DFT results

hexagonal-diamond germanium (#194), +2.4% biaxial strain in the (0001) plane, other dimensions held; Tersoff (force field) (remark: without LO-TO splitting); ω_max(Γ): 317 1/cm [measured: unstrained Ge (4-layer polytype, P63/mmc): highest zone-centre phonon 299 cm⁻¹ (powder, Raman)]
pyrite-type osmium diselenide; PET-OMAD-S (machine-learned potential); frequency of the lowest Γ-point optical mode (negative values denote imaginary frequencies): 111.6 1/cm
Ni2RuCuAl2 (#115); DFT (PBEsol); average volume per atom: 14.7 Å³ per atom
BAl7N8 (#8); DFT (PBEsol); density ρ: 3.290 g/cm^3; mean nearest-neighbor separation: 1.791 angstrom; a-axis length: 9.779 angstrom; unit-cell edge length b: 6.103 angstrom; c-axis length: 5.273 angstrom; β angle of the conventional unit cell: 90.08 degrees
CsCl-type ruthenium monosilicide (#221), -1.5% uniaxial strain along [001]; PET-MAD-S 1.6 (machine-learned potential) (remark: without LO-TO splitting); ω_max(Γ): 254 1/cm
Na2InPb (F-43m); SevenNet-l3i5 (machine-learned potential); frequency of the lowest Γ-point optical mode (negative values denote imaginary frequencies): 54.04 1/cm
TiNbGe4 (#22), -3% biaxial strain in the (001) plane; DFT (PBE); a-axis length: 4.901 angstrom; unit-cell edge length b: 8.439 angstrom; c-axis length: 9.009 angstrom; density ρ: 7.688 g/cm^3; mean nearest-neighbor separation: 2.651 angstrom; minimum distance from Nb to its nearest neighbors: 2.672 angstrom
barium ditelluride (#140); DFT (PBEsol); a-axis length: 7.066 angstrom; c-axis length: 8.945 angstrom; density ρ: 5.837 g/cm^3; mean nearest-neighbor separation: 3.046 angstrom; minimum distance from Te to its nearest neighbors: 2.806 angstrom; maximum first-shell Te–neighbour separation r_max: 2.806 angstrom [measured: a = 7.181, c = 8.898 Å (single crystal, single-crystal X-ray diffraction)]
ordered InCl0.5Br0.5, two-dimensional crystal, +3% biaxial strain in its plane; HSE06@PBE (remark: doubtful); electron affinity χ: 2.45 eV
ordered W0.5Mo0.5N (#156), +2% biaxial strain in the (10-10) plane; rVV10; calculated VBM–CBM gap: 0.00 eV
ordered Sn0.75Si0.25O2 (#12); DFT (PBEsol); electron band mass: 0.22 m_e
copper cobalt tin selenide (#5), +3% biaxial strain in the (001) plane; hybrid DFT (HSE06); highest spin moment of any atom: 2.515 Bohr magnetons
ordered Mg0.5Zn0.5Cu3 (#123); DFT (r2SCAN); average volume per atom: 12.4 Å³ per atom
sodium silicide (#225); DFT (PBEsol); formation energy: 0.94 eV/atom
AlBN2 (#187); hybrid DFT (HSE06); calculated direct band gap: 3.685 eV
Ba3ZrTi2O9 (#123), +1.5% shear strain between [110] and [001]; hybrid DFT (HSE06); calculated VBM–CBM gap: 3.19 eV
β-Si3N4 (P63/m), started as P63; PBE+D3(BJ); total energy with respect to the P63/m structure: 0.00 meV per atom
wurtzite gallium nitride (#186); GW (G0W0@PBE); calculated direct band gap: 2.827 eV [measured: band gap 3.36 eV (bulk)]
ordered Zr0.5Ti0.5N (#166); DFT (r2SCAN); mean density of states in a window of roughly ±0.2 eV centred on E_F: 0.380 states/eV per atom; average v_F: 6.915 10⁵ m/s
zinc-blende gallium arsenide; DFT (PBEsol); G_Hill: 42.90 GPa; VRH-averaged elastic modulus E: 106.5 GPa; elastic stiffness constant C11: 108.4 GPa; elastic stiffness constant C12: 48.50 GPa; elastic stiffness constant C44: 54.59 GPa [measured: shear modulus 46.6 GPa, Young's modulus 120 GPa (zincblende), C11 118.1 GPa (zincblende, single crystal, pure), C12 53.8 GPa (zincblende, 300 K, recommended value), C44 59.4 GPa (zincblende, single crystal, pure)]
cubic strontium cobaltite, +1% biaxial strain in the (001) plane; RPBE; mean density of states in a window of roughly ±0.2 eV centred on E_F: 0.701 states/eV per atom; spin polarization near the Fermi level: -75.53 %; highest spin moment of any atom: 1.765 Bohr magnetons [measured: unstrained SrCoO3 (cubic perovskite, Pm-3m): ordered moment 2.1 μB (polycrystal, for Co, electrochemical synthesis)]
Au3CuSn4 (#51), +2% uniaxial strain along [001]; SevenNet-0 (machine-learned potential); average volume per atom: 22.8 Å³ per atom
TiSeTe (#187), on the lattice of MoSeTe; DFT (PBE); mean density of states in a window of roughly ±0.2 eV centred on E_F: 0.720 states/eV per atom
CuAu-I-type IrMn; DFT (PBE); net magnetic moment μ: 0.00 μB/atom